Calculated properties

| Compound | Symmetry | System | Functional | Remark | Result | expt. |
|---|---|---|---|---|---|---|
| VNbO4 | I-4m2 | -2.25% uniaxial strain along [001] | r²SCAN | - | N(E) within ~0.2 eV of E_F 0.283 states/eV per atom; spin polarization near the Fermi level 84.66 %; largest local spin magnetic moment μ_spin 1.795 Bohr magnetons | - |
| h-boron nitride | P63/mmc | -3% biaxial strain in (0001), no Poisson relaxation | rev-vdW-DF2 | - | E_strained − E_unstrained 58.98 meV atom⁻¹; avg. in-plane stress (+ = tension) -37.34 GPa | - |
| Mn2Hf | P63/mmc | - | revPBE | - | N(E) within ~0.4 eV of E_F 1.270 states/eV per atom | - |
| Cd4SSe2Te | Pmm2 | -2% uniaxial strain along [010] | PET-OMAD-S (machine-learned potential) | - | cell volume per atom 28 Å3/atom | - |
| HfTi2Ni2Si3 | Pm | - | GGA-PBEsol | - | ΔE_f -0.5 eV per atom | - |
| AlGaO3 | Cm | (001) plane strained biaxially by -1% | mBJ | - | CBM effective mass 0.40 m₀ | - |
| zinc-blende aluminium arsenide | F-43m | (001) plane strained biaxially by -0.75% | GGA-PBE | - | cell volume per atom 23 Å3/atom | unstrained AlAs (F-43m): volume 22.67 Å³/atom (diffraction) |
| ordered MoSe1.5Te0.5 | P3m1 | - | PBE+D3(BJ) | - | ΔE_f -0.6 eV per atom | - |
| Sc2Cd3SiO8 | Cm | - | DFT-LDA | doubtful | hole effective mass m_h* harmonically averaged over directions 2.991 m₀ | - |
| Ba2InTaO6 (barium indium tantalate) | P4/mmm | - | r²SCAN | - | ΔE_f -2.9 eV per atom | - |
| CdMnS2 | C2/m | +2% biaxial strain in the (001) plane | DFT-LDA | - | largest local spin magnetic moment μ_spin 4.562 Bohr magnetons | - |
| ZrRuSr2O6 | P4/mmm | - | GGA-PBE | - | ΔE_f -2.5 eV per atom | - |
| V2CsF7 | C2/c | - | PBE+U | - | magnetic moment per atom 0.4 μB per atom | - |
| diamond cubic Si | Fd-3m | - | DFT-LDA | - | G_VRH 62.55 GPa; VRH Young's modulus 154.3 GPa; elastic stiffness constant C11 160.2 GPa; elastic stiffness constant C12 64.77 GPa; elastic stiffness constant C44 74.95 GPa | shear modulus 63.7 GPa (diamond cubic, 300 K, square root of c44(c11-c12)/2 from single-crystal constants), Young's modulus 169 GPa (diamond, 298 K, in the (111) plane), C11 166 GPa (single crystal, 300 K), C12 63.9 GPa (cubic, single crystal, 298 K), C44 80 GPa (cubic, single crystal, 298 K, adiabatic) |
| NbV2TiO8 | C2/m | +2.4% biaxial strain in (010), no Poisson relaxation | MACE-MPA-0 (machine-learned potential) | - | E_strained − E_unstrained 13.45 meV atom⁻¹; avg. in-plane stress (+ = tension) 7.653 GPa | - |
| Mg4As2O9 | P-3c1 | - | PET-MAD-S 1.6 (machine-learned potential) | without LO-TO splitting | highest optical phonon frequency at Γ 788 cm⁻¹ | - |